DFT results

Au5PdSn6 [P-3m1] / DFT (PBEsol) / atomic volume 22 Å³/atom
intermetallic AgGa [Pm-3m], constrained to the IrGa lattice / DFT (PBEsol) / N(E) within ~0.2 eV of E<sub>F</sub> 0.326 states/eV per atom / mean Fermi velocity ⟨v<sub>F</sub>⟩ 10.02 10⁵ m/s
K<sub>2</sub>SrH<sub>2</sub>Br<sub>2</sub> [P4/mmm], at 4 GPa / PBEsol+D3 / atomic volume 25 Å³/atom
PbCdTe<sub>2</sub> (lead cadmium telluride) [I4/mcm] / DFT (PBE) / lowest zone-center optical phonon frequency (negative if imaginary) -39.07 1/cm
zinc blende AlP [F-43m] / DFT (PBEsol) / hole effective mass m<sub>h</sub>* harmonically averaged over directions 0.343 m₀
clinopyroxene MgGeO<sub>3</sub> [C2/c] / r2SCAN meta-GGA / hole effective mass m<sub>h</sub>* harmonically averaged over directions 2.012 m₀
intermetallic Ca<sub>3</sub>Cd<sub>8</sub> [Im-3m], constrained to the Ca<sub>3</sub>Au<sub>8</sub> lattice / DFT (PBEsol) (remark: doubtful) / N(E) within ~0.4 eV of E<sub>F</sub> 0.447 states/eV per atom
intermetallic RhCo<sub>3</sub> [Cmmm], +1.6% (010) biaxial strain, out-of-plane dimension fixed / MACE-MPA-0 (machine-learned potential) / elastic strain energy 8.216 meV per atom / direction-averaged in-plane stress σ<sub>ip</sub> (positive for tension) 6.564 GPa
NaLiS2 [P63/mmc] / SevenNet-l3i5 (machine-learned potential) / bulk modulus K 22 GPa
NiI2 [C2/m], -1.6% uniaxial strain along [100] / rVV10 / lattice parameter a 6.780 Å / b lattice parameter 4.007 Å / unit-cell parameter c 6.501 Å / volumetric mass density 5.877 g cm⁻³ / mean nearest-neighbour distance 2.741 Å / min. I–1NN distance 2.741 Å [experiment: NiI2 (C2/m): a = 6.765, b = 3.919 Å (quoted from Kuindersma, on the paper's own axes); unstrained NiI2 (CdCl2 type, R-3m): density = 5.834 g/cm³ (298 K)]
Sn2Ge3SiN8 [Cm] / DFT (PBEsol) (remark: without LO-TO splitting) / highest phonon wavenumber at q = 0 (without LO–TO splitting) 862 1/cm
SrAg4PbO4 [C2] / r2SCAN meta-GGA / hole effective mass m<sub>h</sub>* harmonically averaged over directions 1.387 m₀